DFT results

r2SCAN+U run on K2CeMnO4 in P2/m finished: computed Eg^dir = 1.47 eV, computed band-gap energy (incl. SOC) = 1.40 eV
HSE run on SrRhF6 in P-1 finished: computed Eg^dir = 2.31 eV
r2SCAN+U run on Rb₄CuSi₂O₇ in #2 finished: computed Eg^dir = 2.20 eV
HSE run on ordered MgTe₀.₂₅Se₀.₅S₀.₂₅ in #121 finished: computed Eg^dir = 3.37 eV
HSE run on CdAlBiTe in #160 finished: computed Eg^dir = 0.65 eV
HSE run on BeSO4·4H2O in I-4c2 finished: computed Eg^dir = 7.54 eV
HSE run on Y2SiCl2 in R-3m finished: computed Eg^dir = 0.89 eV
HSE run on Ba₂Cu₂CoO₂S₂ in #139 finished: computed Eg^dir = 2.36 eV
HSE run on ordered Mg₀.₇₅Zn₀.₂₅Te in #215 finished: computed Eg^dir = 2.76 eV, volumetric mass density = 4.14 g cm⁻³, energy relative to the most stable decomposition products = 12 meV/atom
HSE run on ordered Mg₀.₂₅Zn₀.₇₅O in #160 finished: computed Eg^dir = 2.81 eV; vs observed: Mg0.25Zn0.75O (alloy, P63mc): band gap 3.83 eV (film, optical absorption)
HSE run on Sb4(P2Se6)3 in P21/c finished: computed Eg^dir = 2.09 eV
HSE run on Sr₃GeO₅ in #108 finished: computed Eg^dir = 4.43 eV
r²SCAN run on K₄Hf₅O₁₂ in #164 finished: computed Eg^dir = 3.80 eV
HSE run on Na2Zr(OH)6 in P-3 finished: computed Eg^dir = 6.91 eV, computed band-gap energy (incl. SOC) = 6.89 eV
HSE run on SrLa₂O₄ in #227 finished: computed Eg^dir = 5.16 eV, volumetric mass density = 5.22 g cm⁻³, energy relative to the most stable decomposition products = 61 meV/atom
HSE06+D3 run on RbH₂I₃O₉ in #1 finished: computed Eg^dir = 4.89 eV, volumetric mass density = 4.67 g cm⁻³, energy relative to the most stable decomposition products = -11 meV/atom